First-principles data

NiK₂O₂ in Cmmm, spin polarization neglected by r2SCAN+rVV10 -> volume 14.6 Å³ per atom [experimental value: NiK2O2 (I4/mmm): volume = 20.06 Å³/atom (diffraction)]
B2 RbF by r²SCAN -> volume 19.2 Å³ per atom [experimental value: RbF (Fm-3m): volume = 22.43 Å³/atom (diffraction)]
Bi₅Cs₄Se₁₀ in C2/m by r2SCAN+rVV10 -> volume 34.5 Å³ per atom
K3In7Cl10 in P1 by r2SCAN+rVV10 -> volume 31.9 Å³ per atom
IrCaBO₅ in C2/c by r²SCAN -> volume 10.4 Å³ per atom
Be₂La in P6/mmm by PBE -> volume 19.2 Å³ per atom
Hg₂SiO₆C in Pmc2₁ by r²SCAN -> volume 14.7 Å³ per atom
Ti₄ZrHf in P6/mmm by r²SCAN -> volume 19.1 Å³ per atom
NaOH in I4/m by PBE -> volume 14.7 Å³ per atom [experimental value: NaOH (P21/m): volume = 10.98 Å³/atom (diffraction)]
AlIrCoFe in F4̄3m by r²SCAN -> volume 12.7 Å³ per atom
covellite CuS in P6₃/mmc by r2SCAN+rVV10 -> volume 16.6 Å³ per atom [experimental value: volume = 16.97 Å³/atom (diffraction)]
Ba(OH)₂·H₂O in Pm by r2SCAN+rVV10 -> volume 10.6 Å³ per atom
HAsOBr₂ in P1̄ by rev-vdW-DF2 -> volume 23.5 Å³ per atom
B2 RhMn by r²SCAN -> volume 14.0 Å³ per atom [experimental value: volume = 14.10 Å³/atom (diffraction)]
GaNi₉ in Amm2 by PBE -> volume 11.2 Å³ per atom
LaCsSe₂ in R3̄m by r²SCAN -> volume 36.5 Å³ per atom
CrLi₅S₃ in P4/nmm by r²SCAN -> volume 15.5 Å³ per atom
Mn₂Ni₃Mg₅O₉ in P4/mmm by r²SCAN -> volume 9.6 Å³ per atom
Al₄LaSr in F4̄3m by r²SCAN -> volume 22.8 Å³ per atom
TiNiNaCl₇ in P1̄ by PBE -> volume 31.8 Å³ per atom
Pt₃Th₆Ca in P6₃mc, spin polarization neglected by r²SCAN -> volume 28.8 Å³ per atom
Cr₂NaO₄ in Cmcm by r²SCAN -> volume 9.6 Å³ per atom
HfMgLi₂O₄ in I4̄m2 by r²SCAN -> volume 9.8 Å³ per atom
CaS₂O₆ in R3̄m by HSE06 -> volume 17.5 Å³ per atom
AlTlRb₂F₆ in Fm3̄m by r²SCAN -> volume 17.5 Å³ per atom
NbPb₂LiO₅ in Pmm2 by vdW-DF-cx -> volume 14.9 Å³ per atom
Li2HfN2 in P-3m1 by HSE06 -> volume 9.9 Å³ per atom
Pb₃Lu in Pmmn by r²SCAN -> volume 28.3 Å³ per atom
Ga₃Cr₂ in P4/m by r²SCAN -> volume 14.8 Å³ per atom
Al₃CoLu₂ in P6₃/mmc by r²SCAN -> volume 17.7 Å³ per atom
CoTcTi₂B₂ in P2₁/m by PBEsol -> volume 10.9 Å³ per atom
LaAsP₄ in P1̄ by r²SCAN -> volume 22.2 Å³ per atom